DFT results

- ErTi2Ga4 (space group I4/mmm): DFT (PBEsol) (remark: doubtful: the run may have ended in a false, metastable or unconverged electronic or spin state) formation energy -0.51 eV per atom
- intermetallic MnIrZn4 (space group Immm): HSE12 (remark: not the ground state) net magnetic moment 0.73 μB per atom
- vanadium chromium boride V2CrB6 (space group P6/mmm): DFT-LDA (remark: doubtful) volume 7.4 Å³ per atom
- intermetallic CrPt2Ag (space group P4/mmm): r2SCAN meta-GGA formation energy -0.28 eV per atom
- intermetallic Co5PtCu (space group I4mm): DFT (PBEsol) density 11.58 g/cm³, mean distance to the nearest neighbour 2.453 Å, lattice constant a 2.575 Å, lattice constant c 23.94 Å, mean distance from the Pt site to its 12 nearest neighbours 2.606 Å
- chalcopyrite ZnGeP2 (space group I-42d), (110)-plane biaxial strain: -1.5%: WC calculated smallest direct gap 1.076 eV [measured: unstrained ZnGeP2 (chalcopyrite, I-42d): smallest direct gap = 2.37 eV (300 K, A transition, pseudodirect material)]
- plutonium platinum silicide PuPt2Si2 (space group P4/nmm): r2SCAN meta-GGA (remark: not the ground state) density of states within about 0.2 eV of the Fermi level 0.682 states/eV per atom, spin polarisation near the Fermi level 33.49 %, largest spin moment on one atom 4.960 μB
- magnesium sulfide MgS (space group P6_3mc), relaxed from P63mc: SCAN0 volume 22.3 Å³ per atom [measured: MgS (Fm-3m): volume = 17.61 Å³/atom (diffraction)]
- SnBr4 (space group C2/c), at 8 GPa: PET-OMat-S+D3(BJ) (machine-learned potential) volume 25.7 Å³ per atom [measured: SnBr4 (P21/c) at ambient pressure: volume = 38.96 Å³/atom (diffraction)]
- intermetallic TiNiCo2 (space group P4/mmm), under 7.5 GPa: PBEsol+SOC density of states within about 0.2 eV of the Fermi level 1.016 states/eV per atom, largest spin moment on one atom 0.786 μB, largest orbital moment on one atom, in size 0.042 μB
- beryllium mercury telluride Be4HgTe5 (space group I-4m2): GFN1-xTB (tight binding) elastic constant C44 55.88 GPa, Poisson's ratio (Hill average) 0.254, longitudinal speed of sound in a polycrystal 4.754 km/s, transverse speed of sound in a polycrystal 2.729 km/s, elastic Debye temperature 315.9 K
- Ta3W (space group Immm), +5.4% shear strain between [100] and [010]: HSE06 hybrid DFT density of states within about 0.2 eV of the Fermi level 0.755 states/eV per atom, mean Fermi velocity 5.484 10⁵ m/s, energy relative to the unstrained cell 10.21 meV/atom, shear stress 3.295 GPa